Compound & Symmetry & System & lab value & Functional & Remark & Result \\
\hline
InPbSn$_2$Ti$_8$ & Imm2 & - & - & PET-OMAD-S (machine-learned potential) & - & bulk modulus 107 GPa \\
CuDyOSe & P4/nmm & - & - & HSE06 & not the ground state & magnetic moment per atom 1.25 μB per atom \\
Ca$_2$SnTe$_3$ & P$\bar{3}$m1 & (11$\bar{2}$0) face, thickness t = 4.5 Å & - & HISS & - & theoretical band gap 2.92 eV \\
AlAu$_2$CaGa & I$\bar{4}$m2 & (100) face, thickness t = 6.2 Å & - & AM05 & - & work function 3.44 eV \\
MgPd4Sb & C2/m & neutral Pd vacancy (next to 3 Mg, 7 Pd and 2 Sb), 36-atom cell & - & TM & - & electronic DOS in a window of about ±0.4 eV centered on the Fermi energy 0.389 states/eV per atom \\
Rb$_2$Se$_5$ & C2/m & (010) face, thickness t = 21.2 Å & - & WC & - & γ$_{surf}$ 0.29 J m⁻² \\
InS & - & Sn substituting for In in a sheet, 1 in 18 & - & optB86b-vdW & doubtful & total spin magnetic moment of the cell 0.500 μ_B; maximum atom-resolved spin moment 0.080 μ_B \\
Ti6Sn2O & P-3m1 & - & - & PBEsol & - & wavenumber of the lowest-lying optical phonon at the Brillouin zone centre (negative if imaginary) 99.03 1/cm \\
Al$_4$LaPd$_2$Si & P4/nmm & Cu on the Si site ($\mathrm{Cu_{Si}}$), site fraction 1/4 & - & OFR2 & doubtful: it includes the strain energy of another functional's geometry & substitution energy E$_{sub}$ 1.16 eV \\
zinc-blende AlP & F-43m & B substituting for Al, 1 in 27 & undoped AlP (F-43m): band gap 2.45 eV (300 K, indirect absorption edge) & HSE06 & doubtful: the step to a band edge, which was taken from another method's bands, may not hold here & theoretical widest band gap in the vicinity of the Fermi level 2.379 eV; theoretical gap between the highest occupied and lowest unoccupied levels 2.379 eV \\
Al$_2$CuGaIr$_2$Ti$_3$ & Amm2 & (010) face, thickness t = 6.2 Å & - & HSE12s & - & electronic DOS in a window of about ±0.2 eV centered on the Fermi energy 0.579 states/eV per atom \\
AlCuPdZn & P4mm & - & - & LDA & doubtful: it includes the strain energy of another functional's geometry & ΔE$_f$ -0.46 eV/atom \\
Al$_4$Co$_3$Fe & P4/mmm & - & - & PBEsol & - & unit-cell edge length a 2.825 angstrom; lattice parameter c 11.32 angstrom \\
ordered Ge$_{0.75}$Si$_{0.25}$ & Pmc2$_1$ & neutral Si vacancy ($\mathrm{V_{Si}}$), 32-atom supercell & - & HSE06 & - & theoretical gap between the highest occupied and lowest unoccupied levels 0.000 eV \\
H$_2$O$_6$P$_2$Zr & P$\bar{3}$ & two-dimensional crystal, 1L nanosheet & - & r²SCAN & - & theoretical direct gap E$_g$,dir 5.415 eV \\
Sn3S4Se2 & C2/m & - & - & r²SCAN+D3(BJ) & - & harmonic mean of the directional hole effective masses 0.480 m0 \\
ordered Mg$_2$Al$_{1.5}$Ga$_{0.5}$S$_5$ & Cm & - & - & HSE06+D3(BJ) & - & theoretical band gap 2.71 eV \\
Ni7Al & I4/mmm & - & - & PET-OMat-S (machine-learned potential) & - & c$_{44}$ 130.4 GPa; Poisson's ratio (Hill) 0.303; aggregate compressional wave velocity V$_P$ 6.183 km s⁻¹; v$_t$ (polycrystal) 3.286 km s⁻¹; θ$_D$ from the mean sound velocity 491.8 K \\
FeCoGa & I4mm & (100) surface, 5.7 Å film & - & PBEsol & - & average nearest-neighbor distance 2.325 angstrom; film thickness (nucleus to nucleus) 4.506 angstrom; min. internuclear distance 2.302 angstrom \\
VB (vanadium monoboride) & Pnma & - & VB (Cmcm): formation enthalpy -138.49 kJ/mol, or -0.71768 eV/atom (298 K) & r²SCAN & - & ΔE$_f$ -0.91 eV/atom \\
Ag2AlGaSe4 & Pc & - & - & PBEsol & - & ΔE$_f$ -0.49 eV/atom \\
FeGe2 & - & (100) film, about 9 Å thick, with Sn for the outermost Ge & - & r²SCAN & - & magnetic moment per atom 0.67 μB per atom \\
Y2Ge3 & Immm & (001) surface, 8.3 Å film & - & LDA & - & electronic DOS in a window of about ±0.2 eV centered on the Fermi energy 0.647 states/eV per atom \\
CsFeMo2O8 & P-3 & neutral Mo vacancy, 36-atom cell & - & HSE06 & not the ground state & theoretical widest band gap in the vicinity of the Fermi level 2.871 eV; theoretical gap between the highest occupied and lowest unoccupied levels 2.871 eV; total spin magnetic moment of the cell 15 μ_B; maximum atom-resolved spin moment 4.169 μ_B \\